YbMnGe (Pnma): theory against experiment

### Volume
| source | value | notes |
|---|---|---|
| r2SCAN meta-GGA | 20.03 Å³/atom | calculated |
| experiment | 20.85 Å³/atom | diffraction |